Computed values

Ti$_2$Nb$_3$Fe$_{10}$Sn$_5$ (Imm2) by DFT-r2SCAN → formation energy 0.03 eV/atom
Al$_2$O$_3$(201) surface (Pbcn) by DFT-r2SCAN → surface energy 1.70 J/m2; vs measured: Al2O3 (phase not stated): mean surface energy = 0.9 J/m²
GaTa$_3$N$_6$ (I4$_1$/amd) by DFT-r2SCAN → formation energy -0.98 eV/atom
NiCoPr2C2 (No. 141) by DFT-r2SCAN → formation energy -0.26 eV/atom
SrCrTiO6 (P-1) by DFT-r2SCAN → calculated band gap 2.46 eV
Sr$_3$HfO$_5$ (Fm$\bar{3}$m) by DFT-r2SCAN → formation energy -3.13 eV/atom
GeTa$_4$W$_4$S$_{16}$ (C2/m), nonmagnetic calculation by r²SCAN+rVV10 → volume 18.9 Å³/atom
monoclinic BiMnO$_3$ (C2/c) by r²SCAN+U → bulk modulus 105 GPa
W4S9 (R3m) by DFT-HSE06 → calculated band gap 2.04 eV
Ag$_3$NiPd$_6$Se$_8$(1$\bar{2}$0) surface (P1) by DFT-r2SCAN → surface energy 0.76 J/m2
Cr4B (Pmmm) by DFT-r2SCAN → volume 11.2 Å³/atom
CoGeNS$_2$ (P$\bar{3}$m1) by r²SCAN+rVV10 → volume 13.9 Å³/atom
WNi3P5 (C2/m) by r²SCAN+rVV10 → volume 13.6 Å³/atom
PbGeO$_4$(011) surface (P2/c) by DFT-r2SCAN → surface energy 1.01 J/m2
post-aragonite CaCO3 (Pmmn) by DFT-r2SCAN → electronic permittivity by r2SCAN 3.03; vs measured: CaCO3 (R-3c): electronic permittivity = 2.63 (in the basal plane, infrared reflectance)
Cu3VO4 (C2/c) by DFT-r2SCAN → calculated least direct gap 0.63 eV; vs measured: Cu3VO4 (I-42m): optical gap = 1.17 eV (roughly, at an unstated temperature, by diffuse reflectance, on a powder)